Within PBE, PbSnS2 in Pmc21 is found to have a volume of 26.5 Å³/atom.

Si4Ge2CSn in Pm was studied in GFN1-xTB (tight binding), where its volume equals 20.6 Å³/atom.

Within r²SCAN, ScInO3 in R-3 is found to have a volume of 12.3 Å³/atom.

Within MACE-MPA-0 (machine-learned potential), Lu4Pt2CoNiSb4 in R3m is found to have a volume of 21.7 Å³/atom.

As measured, CoAs2 (P21/c) has a volume of 15.42 Å³/atom (diffraction). Within PBEsol, clinosafflorite (CoAs2) is found to have a volume of 15.1 Å³/atom.

NbWS4 in Pm was studied in PBE+D3(BJ), where its volume equals 17.8 Å³/atom.

Co3Ir in Imm2 was studied in PBE, where its volume equals 12.0 Å³/atom.

Within PBEsol, SnSi3O8 in P2 is found to have a volume of 8.7 Å³/atom.

WMoSi4 in Cmmm was studied in PET-OMAD-S (machine-learned potential), where its volume equals 13.3 Å³/atom.

Within PET-OMat-S+D3(BJ) (machine-learned potential), InSb3Se3Te3 in Pm is found to have a volume of 28.5 Å³/atom.

WSSe in R3m was studied in PBE+D3(BJ), where its volume equals 18.5 Å³/atom.

ScAl4InN6 in Cm was studied in vdW-DF-cx, where its volume equals 9.8 Å³/atom.

CuBiOTe in P4/nmm was studied in PBEsol, where its volume equals 19.0 Å³/atom.

Cs2SnF6 in P-3m1 was studied in PBE, where its volume equals 20.9 Å³/atom.

In4GaPAs4 in I-4m2 was studied in MACE-MPA-0 (machine-learned potential), where its volume equals 27.9 Å³/atom.

Experimentally, AgI (F-43m) has a volume of 34.31 Å³/atom (diffraction). Within PBE, gamma-AgI is found to have a volume of 36.6 Å³/atom.